DFT results

At the r²SCAN level, monoclinic InGa₃As₃N (Pm, no. 6) shows a cell length a of 6.339 Å, a unit-cell parameter b of 3.892 Å, a cell length c of 6.707 Å, a crystallographic density Dx of 5.647 g/cm3, a nearest-neighbor distance averaged over all atoms of 2.229 Å and a ∠(a, c) of the conventional cell of 90.28 deg.
According to r²SCAN, rhombohedral CaB₂HfO₆ (R3̄c, no. 167) has a cell length a of 4.902 Å, a cell length c of 32.71 Å, a crystallographic density Dx of 4.921 g/cm3, a nearest-neighbor distance averaged over all atoms of 1.549 Å, a minimum first-shell coordination distance d_min of B of 1.375 Å and a longest center-to-vertex distance in the B coordination polyhedron of 1.375 Å.
According to r²SCAN, AgBSe2 (Cc) (at 2 GPa) has a cell length a of 4.263 Å, a unit-cell parameter b of 14.94 Å, a cell length c of 5.917 Å, a crystallographic density Dx of 5.424 g/cm3, a nearest-neighbor distance averaged over all atoms of 2.098 Å and a minimum first-shell coordination distance d_min of Ag of 2.619 Å.
According to r²SCAN, orthorhombic Al₃PSb₂ (Imm2, no. 44) ((001) biaxial strain, ε = +3%) has a cell length a of 4.323 Å, a unit-cell parameter b of 12.98 Å, a cell length c of 5.757 Å, a crystallographic density Dx of 3.653 g/cm3, a nearest-neighbor distance averaged over all atoms of 2.503 Å and a minimum first-shell coordination distance d_min of Sb of 2.668 Å.
At the r²SCAN level, trigonal In₃AlAs₂Sb₂ (P3m1, no. 156) shows a cell length a of 4.389 Å, a cell length c of 14.52 Å, a crystallographic density Dx of 5.245 g/cm3 and a nearest-neighbor distance averaged over all atoms of 2.648 Å.
According to r²SCAN, tetragonal V₃Mo₅ (P4/mmm, no. 123) has a cell length a of 3.085 Å, a cell length c of 12.32 Å, a crystallographic density Dx of 8.963 g/cm3 and a nearest-neighbor distance averaged over all atoms of 2.665 Å.
According to r²SCAN, YAgO2 (P63/mmc) (at 4 GPa) has a cell length a of 3.456 Å, a cell length c of 12.34 Å, a crystallographic density Dx of 5.953 g/cm3, a nearest-neighbor distance averaged over all atoms of 2.092 Å, a minimum first-shell coordination distance d_min of Y of 2.253 Å and a longest center-to-vertex distance in the Y coordination polyhedron of 2.253 Å.
According to r²SCAN, alpha-vanadium pentoxide (Pmmn, no. 59) ((001) biaxial strain, ε = +0.5%) has a cell length a of 3.559 Å, a unit-cell parameter b of 11.58 Å, a cell length c of 4.331 Å, a crystallographic density Dx of 3.385 g/cm3, a nearest-neighbor distance averaged over all atoms of 1.689 Å and a minimum first-shell coordination distance d_min of O of 1.574 Å. When V2O5 (Pmmn) is measured, a = 11.51, c = 4.37 Å (single crystal, on the paper's own axes). When unstrained V2O5 (Pmmn) is measured, the density is 3.35 g/cm³ (298 K).
According to r²SCAN, hexagonal LaSF (lanthanum fluorosulfide) (P6̄m2, no. 187) has a cell length a of 4.138 Å, a cell length c of 4.030 Å, a crystallographic density Dx of 5.279 g/cm3, a nearest-neighbor distance averaged over all atoms of 2.634 Å and an average distance between S and its 12 nearest neighbours of 3.125 Å. In experiments on LaSF (tetragonal PbFCl type, P4/nmm), the density is 5.581 g/cm³ (X-ray density).
According to r²SCAN, L12 TiPd₃ has a cell length a of 3.893 Å, a crystallographic density Dx of 10.33 g/cm3, a nearest-neighbor distance averaged over all atoms of 2.753 Å, a minimum first-shell coordination distance d_min of Pd of 2.753 Å and a longest center-to-vertex distance in the Pd coordination polyhedron of 2.753 Å. Experimentally, it has a = 3.82 Å (diffraction).
At the r²SCAN level, Nb2AlC MAX phase (P63/mmc) shows a cell length a of 3.104 Å, a cell length c of 13.94 Å, a crystallographic density Dx of 6.417 g/cm3 and a nearest-neighbor distance averaged over all atoms of 2.355 Å. When Nb2AlC (P63/mmc) is measured, a = 3.107, c = 13.888 Å (polycrystal, aluminium-poor samples) and the density is 6.44 g/cm³ (ceramic).
At the r2SCAN+D3(BJ) level, NbTe2Br2 (P-1) (+3% biaxial strain in the (001) plane) shows a cell length a of 7.000 Å, a unit-cell parameter b of 7.244 Å, a cell length c of 7.682 Å, a crystallographic density Dx of 5.503 g/cm3, a nearest-neighbor distance averaged over all atoms of 2.765 Å and a minimum first-shell coordination distance d_min of Br of 2.834 Å.